{"formula": "tetragonal Ni3Si4Ta16", "sg": "P422", "xc": "DFT (r2SCAN)", "mean atomic volume [Å³ per atom]": 16}
{"formula": "hexagonal Ba2Br2PRb", "sg": "P63/mmc", "xc": "DFT (r2SCAN)", "shear modulus [GPa]": 13, "E [GPa]": 33}
{"formula": "cubic Mg2Se4Sn", "sg": "Fd-3m", "xc": "r2SCAN+rVV10", "mean atomic volume [Å³ per atom]": 24}
{"formula": "Cs6NaPb5Br18", "sg": "P-1", "case": "(111) surface", "xc": "r2SCAN+rVV10", "surface energy per unit area [J/m^2]": 0.3}
{"formula": "orthorhombic Be3CdSe8Zn4", "sg": "Cmm2", "case": "carriers: holes", "xc": "hybrid DFT (HSE06)", "HSE06 hole effective mass along the lightest direction [mₑ]": 0.53, "HSE06 hole effective mass along the heaviest direction [mₑ]": 0.82, "assured valence-band density of states effective mass at the HSE06 level [mₑ]": 0.52, "valence band complexity factor Nv*K* from HSE06": 0.8, "assured hole Fermi surface complexity factor (HSE06)": 0.8, "smallest HSE06 direct gap between the top two valence bands near the band edge [eV]": 0.10}
{"formula": "cubic FeMnSiTa", "sg": "F-43m", "xc": "DFT (r2SCAN)", "mean atomic volume [Å³ per atom]": 12}
{"formula": "chrysoberyl (Al2BeO4)", "case": "Cl interstitial", "xc": "the study of a defect (r2SCAN+rVV10, against HSE06's band edges)", "formation energy of the defect with the Fermi level at mid-gap, under growth conditions that favour it [eV]": 9.97, "chlorine interstitial defect formation energy relative to the pure element, with the Fermi level at midgap [eV]": 8.77}
{"formula": "tetragonal BePt4Zn3", "sg": "P4/mmm", "xc": "DFT (r2SCAN)", "formation enthalpy [eV/atom]": -0.7}
{"formula": "U(HPO3)2", "sg": "P-3m1", "xc": "r2SCAN+rVV10", "mass density [g/cm3]": 4.44, "energy above the convex hull of competing phases [meV per atom]": 7, "cohesive energy Ec [eV/atom]": 5.44}
{"formula": "tetragonal In4PbTe3", "sg": "I4/mcm", "xc": "r2SCAN+rVV10", "formation enthalpy [eV/atom]": -0.3}
{"formula": "GaAl(BO3)2", "sg": "R-3", "case": "neutral O vacancy, O-rich", "xc": "DFT (r2SCAN)", "ΔEf [eV]": 6.6}
{"formula": "K2GeF6", "sg": "P-3m1", "xc": "DFT (r2SCAN)", "shear modulus [GPa]": 16, "E [GPa]": 43}
{"formula": "orthorhombic Ba2Cs2Nb2O10Ti", "sg": "Amm2", "xc": "DFT (r2SCAN)", "flatness of the Wulff construction": 7.89, "area fraction of the dominant facet family in the Wulff shape [%]": 82}
{"formula": "triclinic AgAlB4Cd4F28", "sg": "P-1", "xc": "r2SCAN+rVV10", "magnetization M [μB per atom]": 0.0}
{"formula": "zinc-blende CdS", "xc": "DFT (r2SCAN)", "mean atomic volume [Å³ per atom]": 25, "measured": "volume = 24.81 Å³/atom (diffraction)"}
{"formula": "ScPd2", "sg": "I4/mmm", "case": "(001) surface", "xc": "DFT (r2SCAN)", "surface energy per unit area [J/m^2]": 1.4}
{"formula": "orthorhombic SnSrTe2", "sg": "Pmn21", "xc": "DFT (r2SCAN)", "mean atomic volume [Å³ per atom]": 36}
{"formula": "triclinic As16CaMg7Si8", "sg": "P1", "xc": "DFT (r2SCAN)", "formation enthalpy [eV/atom]": -0.4}
{"formula": "Mo3As", "sg": "I-42m", "xc": "DFT (r2SCAN)", "mass density [g/cm3]": 9.80, "energy above the convex hull of competing phases [meV per atom]": 143, "cohesive energy Ec [eV/atom]": 4.96, "DOS at EF [per eV per atom]": 0.79}
{"formula": "cubic AgMg2Pd", "sg": "Fm-3m", "xc": "DFT (r2SCAN)", "formation enthalpy [eV/atom]": -0.5}
{"formula": "triclinic O33Se8Zn8", "sg": "P1", "xc": "hybrid DFT (HSE06)", "theoretical bandgap [eV]": 4.0}
{"formula": "tetragonal Al2Ca3Hf2O12Si", "sg": "I41/acd", "case": "site: Ca2", "xc": "an estimate of Ce³⁺'s light (r2SCAN+U ΔSCF and a learned potential's force constants)", "estimated ΔE_Stokes(Ce³⁺) [eV]": 0.27, "estimated PL linewidth of each Ce(III) doublet component at T = 300 K [meV]": 220}
{"formula": "τ-B6Ni21Sb2", "case": "(111) face", "xc": "DFT (r2SCAN)", "remark": "on (111), nearest to Ni", "kinetic barrier to dissociation of surface-bound H2O with the r2SCAN meta-GGA [eV]": 1.13, "r2SCAN E_act for surface dissociation of H2O (gas-phase initial state) [eV]": 0.53, "r²SCAN co-adsorption energy of adjacent H2O fragments [eV]": -0.64, "r2SCAN transition-state energy for H2O dissociation [eV]": 0.53}
{"formula": "orthorhombic Ba3OSi", "sg": "Cmcm", "xc": "r2SCAN+rVV10", "formation enthalpy [eV/atom]": -1.3}